When ReMoO₆ (space group No. 25) (-1.5% uniaxial strain parallel to [010]) is calculated with PBEsol, the cell parameter a is 3.770 Å, the b lattice parameter is 7.433 Å, the unit-cell parameter c is 3.816 Å, the ρ is 5.872 g cm⁻³, the average nearest-neighbor distance is 1.836 Å and the smallest first-neighbour distance of molybdenum is 1.759 Å.
We ran PBEsol on RuMnO4 (space group Cmmm) (remark: doubtful) and found that its cell parameter a is 6.280 Å, its b lattice parameter is 6.371 Å, its unit-cell parameter c is 2.913 Å, its ρ is 6.269 g cm⁻³ and its average nearest-neighbor distance is 1.891 Å.
When Al₂PAs (space group No. 156) (P = 1.5 GPa) is calculated with PBE, the cell parameter a is 3.939 Å, the unit-cell parameter c is 12.94 Å, the ρ is 3.054 g cm⁻³, the average nearest-neighbor distance is 2.402 Å, the smallest first-neighbour distance of phosphorus is 2.378 Å and the maximum distance from P to its first-shell neighbors is 2.397 Å.
When Tl₃V₅O₁₄ (space group No. 157) is calculated with PBE+U, the cell parameter a is 8.820 Å and the unit-cell parameter c is 5.504 Å. In experiments on it, a = 8.74, c = 5.085 Å (296 K, diffraction).
When Hf₂ZrTiO₈ (space group No. 10) (+0.5% uniaxial strain parallel to [001]) is calculated with PBEsol, the cell parameter a is 4.742 Å, the b lattice parameter is 3.157 Å, the unit-cell parameter c is 9.577 Å, the ρ is 7.229 g cm⁻³, the average nearest-neighbor distance is 2.028 Å and the smallest first-neighbour distance of hafnium is 2.060 Å.
When rock-salt tin monotelluride ((0001) biaxial strain, ε = +0.75%) is calculated with PBEsol, the cell parameter a is 6.305 Å, the ρ is 6.529 g cm⁻³, the average nearest-neighbor distance is 3.152 Å, the smallest first-neighbour distance of tellurium is 3.152 Å, the maximum distance from Te to its first-shell neighbors is 3.153 Å and the out-of-plane strain ε⊥ for the (0001) orientation is -0.768 %. As measured, unstrained SnTe (cubic, Fm-3m) has a density of 6.445 g/cm³ (298 K). As measured, unstrained SnTe (β, cubic, Fm-3m) has a = 6.327 Å.
We ran PBE on Pb₂ScBiO₆ (space group No. 123) and found that its cell parameter a is 4.201 Å, its unit-cell parameter c is 8.358 Å, its ρ is 8.604 g cm⁻³ and its average nearest-neighbor distance is 2.227 Å.
We ran PBEsol on D022 niobium trialuminide and found that its cell parameter a is 3.826 Å, its unit-cell parameter c is 8.573 Å, its ρ is 4.601 g cm⁻³ and its average nearest-neighbor distance is 2.705 Å. In the lab, it shows a = 3.845, c = 8.601 Å (D0_22). In the lab, NbAl3 (DO22, I4/mmm) shows a density of 4.5 g/cm³ (approximate).
We ran PBEsol on Cd₂AsCl (space group No. 156) (P = 1.5 GPa) and found that its cell parameter a is 4.402 Å, its unit-cell parameter c is 6.448 Å, its ρ is 5.144 g cm⁻³, its average nearest-neighbor distance is 2.581 Å, its smallest first-neighbour distance of chlorine is 2.718 Å and its maximum distance from Cl to its first-shell neighbors is 2.859 Å.
We ran PBEsol on a 2D form of HfTiS₆ and found that its cell parameter a is 3.476 Å, its b lattice parameter is 4.972 Å, its average nearest-neighbor distance is 2.295 Å, its height difference Δz between the highest and lowest atoms is 5.745 Å, its smallest first-neighbour distance of titanium is 2.480 Å and its maximum distance from Ti to its first-shell neighbors is 2.627 Å.
When silicon(IV) oxide (space group No. 15) (-3% uniaxial strain parallel to [010]) is calculated with PBEsol, the cell parameter a is 8.980 Å, the b lattice parameter is 4.823 Å, the unit-cell parameter c is 8.748 Å, the ρ is 2.292 g cm⁻³, the average nearest-neighbor distance is 1.615 Å and the smallest first-neighbour distance of oxygen is 1.610 Å. Measurements on unstrained SiO2 (amorphous, fused quartz glass) find a density of 2.2 g/cm³ (293 K).
When BaMnSb2 (space group I4/mmm) is calculated with PBEsol, the cell parameter a is 4.378 Å, the unit-cell parameter c is 24.00 Å, the ρ is 6.292 g cm⁻³, the average nearest-neighbor distance is 2.996 Å, the smallest first-neighbour distance of manganese is 2.685 Å and the maximum distance from Mn to its first-shell neighbors is 2.685 Å. Measurements on BaMnSb2 (I4/mmm) find a = 4.53, c = 24.34 Å (diffraction).